{"compound": "orthorhombic CuSbS3", "space_group": "Pnma", "method": "r2SCAN+rVV10", "volume [Å³ per atom]": 22.3}
{"compound": "rhombohedral MgRb4Br6", "space_group": "R-3c", "method": "r2SCAN+rVV10", "volume [Å³ per atom]": 34.9}
{"compound": "cubic calcium dodecaboride (CaB12)", "space_group": "Fm-3m", "method": "DFT (r2SCAN)", "volume [Å³ per atom]": 8.1}
{"compound": "cubic GaPd", "space_group": "P213", "measured": "volume = 14.68 Å³/atom (295 K, diffraction)", "method": "DFT (r2SCAN)", "volume [Å³ per atom]": 14.8}
{"compound": "monoclinic Al2Si2O7", "space_group": "C2/c", "method": "r2SCAN+rVV10", "volume [Å³ per atom]": 10.4}
{"compound": "trigonal Bi3Ba2KO9", "space_group": "P-3m1", "method": "DFT (r2SCAN)", "volume [Å³ per atom]": 16.0}
{"compound": "Mg2Pd8Sb", "space_group": "C2/m", "method": "DFT (r2SCAN)", "volume [Å³ per atom]": 15.7}
{"compound": "orthorhombic Rh2NaO4", "space_group": "Pnma", "measured": "volume = 10.51 Å³/atom (diffraction)", "method": "DFT-PBEsol", "volume [Å³ per atom]": 10.4}
{"compound": "Sr16WSi7O32", "space_group": "P1", "method": "r2SCAN0", "volume [Å³ per atom]": 14.1}
{"compound": "cubic MgTm2S4", "space_group": "Fd-3m", "method": "DFT (r2SCAN)", "volume [Å³ per atom]": 23.8}
{"compound": "Zr3Rh4Si4", "space_group": "Immm", "method": "DFT (r2SCAN)", "volume [Å³ per atom]": 15.6}
{"compound": "tetragonal Al6Fe5", "space_group": "I4/mmm", "method": "DFT (r2SCAN)", "volume [Å³ per atom]": 12.3}
{"compound": "zinc-blende beryllium selenide", "method": "r2SCAN+rVV10", "volume [Å³ per atom]": 17.2}
{"compound": "monoclinic RuPS", "space_group": "P21/c", "method": "DFT (r2SCAN)", "volume [Å³ per atom]": 15.0}
{"compound": "β-BiFeO3", "space_group": "Pnma", "measured": "BiFeO3 (R3c): volume = 12.48 Å³/atom (diffraction)", "method": "r2SCAN+U+rVV10", "volume [Å³ per atom]": 11.9}
{"compound": "triclinic Ti8Al7InN16", "space_group": "P-1", "system": "non-spin-polarized", "method": "DFT (r2SCAN)", "volume [Å³ per atom]": 9.2}
{"compound": "triclinic NbAl24Y7O48", "space_group": "P1", "method": "DFT (r2SCAN)", "volume [Å³ per atom]": 10.6}
{"compound": "orthorhombic AgAsS", "space_group": "Pnma", "method": "DFT (r2SCAN)", "volume [Å³ per atom]": 23.4}
{"compound": "monoclinic CuAg2NaTe2", "space_group": "C2/m", "method": "DFT (r2SCAN)", "volume [Å³ per atom]": 24.9}
{"compound": "orthorhombic Rh4Hf3Si4", "space_group": "Immm", "method": "DFT (r2SCAN)", "volume [Å³ per atom]": 15.3}
{"compound": "cubic Zn3Ni2Ge", "space_group": "Fd-3m", "method": "revTPSS", "volume [Å³ per atom]": 12.8}
{"compound": "orthorhombic CuHf2Si4", "space_group": "Cmcm", "method": "DFT-PBEsol", "volume [Å³ per atom]": 15.2}
{"compound": "orthorhombic K2SiP2", "space_group": "Ibam", "method": "hybrid DFT (HSE06)", "volume [Å³ per atom]": 27.3}
{"compound": "Ag4TeS5", "space_group": "Cm", "method": "r2SCAN+rVV10", "volume [Å³ per atom]": 23.8}